LDA predicts that Pb4ICl7 in Pm has a ΔHf of -1.3 eV atom⁻¹.
MACE-MPA-0 (machine-learned potential) gives La2PbSnO6 in R-3 (-1.2% uniaxial strain along [11-20]) a V/N of 17 Å3/atom.
PBE gives Al₂LuLaO₆ in R32 a lattice parameter along the a axis of 5.338 Å, a unit cell dimension c of 12.96 Å, a density of 7.228 g/cc and an average nearest-neighbor distance of 1.991 Å.
PET-OMAD-S (machine-learned potential) predicts that InGa3O6 in R3 has a V/N of 10 Å3/atom.
LAK gives W₃C (tritungsten carbide) in Pnma (remark: doubtful: it includes the strain energy of another functional's geometry) a ΔHf of 0.2 eV atom⁻¹.
optB86b-vdW predicts that TiGe₂TaO₆ in Fm-3m has an average DOS within approximately ±0.2 eV of the Fermi level of 0.441 states/eV per atom.
GFN1-xTB (tight binding) gives zinc-blende aluminium phosphide a Vickers hardness HV from an empirical formula of 5.742 GPa, an aggregate compressional wave velocity VP of 7.349 km s⁻¹, an isotropic aggregate VS of 4.122 km s⁻¹ and a θD from elastic constants of 491.1 K. In experiments on it, the Vickers hardness is 9.4 GPa (zincblende) and the Debye temperature is 687 K (300 K).
PET-OMat-S (machine-learned potential) gives CsCl-type RuSi in Pm-3m an energy per atom referenced to the P213 structure of 0.22 meV per atom.
PBE0@PBE gives an isolated sheet of PtSn₂SSe₅ (+4.5% biaxial strain in its plane) (remark: doubtful) an EA of 4.5 eV.
MACE-MPA-0 (machine-learned potential) predicts that AlGa₂P₃ in I-4m2 (-0.75% biaxial strain in the (001) plane) (remark: without LO-TO splitting) has a top zone-centre optical mode of 435 cm^-1.
MACE-MPA-0 (machine-learned potential) gives NbNaN₂ in R-3m (+2% uniaxial strain along [1-100], other dimensions held) an energy relative to the unstrained structure of 4.795 meV per atom and a uniaxial stress σ (positive in tension) of 6.085 GPa.
PET-MAD-S 1.6 (machine-learned potential) predicts that ordered Hf₀.₅Zr₀.₅N in P4mm (+2% biaxial strain in the (001) plane) has an energy relative to the unstrained structure of 15.12 meV per atom and a mean in-plane stress (negative in compression) of 9.665 GPa.
PBEsol predicts that TiSe (titanium monoselenide) in Pnma (+1.6% uniaxial strain along [100]) has a lattice parameter along the a axis of 6.504 Å, a unit cell dimension b of 3.394 Å, a unit cell dimension c of 6.123 Å, a density of 6.233 g/cc, an average nearest-neighbor distance of 2.521 Å and a min. Se–1NN distance of 2.521 Å. Experiment gives TiSe (Pnma) a = 6.462, b = 3.494, c = 6.222 Å (X-ray diffraction, on the paper's own axes).
PBEsol gives AgAuPt₂ in P2/m (+1.5% biaxial strain in the (001) plane) a maximum first-shell bond length around gold of 2.831 Å and a (001) out-of-plane strain of -1.455 %.
PW91 gives AlB2-type tantalum diboride a min. optical phonon freq. at Γ (imag. as negative) of 400.6 cm^-1.
PBEsol gives Zr₂HfSiO₈ in I-4 a calculated smallest direct gap of 4.121 eV.